Calculated properties

Within DFT (PBEsol), Ti2In (Cmcm) is found to have a ΔHf of -0.18 eV atom⁻¹.
A substitutional Ge impurity at the Si site (Ge_Si) in CaMnFeSi2 (I-4m2) (25% Ge doping) was studied in PBEsol+SOC, where its density of states within about 0.4 eV of the Fermi energy equals 0.621 states/eV per atom, its total magnetic moment per cell equals 6.872 μB, its maximum spin magnetic moment on a single atom equals 2.205 μB and its largest orbital moment magnitude on any atom equals 0.061 μB.
Within AM05, Mg2CdZn5O8 (Pm) is found to have a hole effective mass (harmonic mean over directions) of 0.701 m₀ and an excess enthalpy over a mechanical mixture of Pm Mg3Zn5O8 and Pm Cd3Zn5O8 of -0.668 meV/atom.
Within r2SCAN+D3(BJ), LaH2Cl (R-3m) is found to have a computed direct band gap of 3.159 eV.
A (001) slab of PaCl4 (t ≈ 8 Å, outermost Cl atoms replaced with Br) was studied in DFT (PBEsol), where its magnetization M equals 0.20 μ_B/atom.
cubic Y2O3 (Ia-3) was studied in HSE06 hybrid DFT, where its computed largest energy gap near the Fermi level equals 5.685 eV and its computed E_LUMO − E_HOMO equals 5.685 eV. Measurements on it find a band gap of 5.6 eV (approximate).
the α-quartz SiO2 (0001) surface (P3221) (slab thickness = 7.3 Å) was studied in r2SCAN meta-GGA, where its computed direct band gap equals 4.367 eV. In experiments on bulk SiO2 (P42/mnm), the optical gap is 8.75 eV (single crystal, 290 K, optical absorption threshold).
Within BEEF-vdW, the ordered Cd0.5Zn0.5O (1 1 0) surface (Cmc21) (slab thickness = 9.1 Å) (remark: doubtful: the cells may differ in a second way, such as a distortion that only some of them made, so their differences needn't come from the stated change) is found to have a conduction band minimum below the vacuum level of 5.20 eV.